DFT results

PET-MAD-S 1.6 (machine-learned potential) run on C11b CuHf2 finished: mean atomic volume = 18.4 Å^3/atom [observed: volume = 18.64 Å³/atom (diffraction)]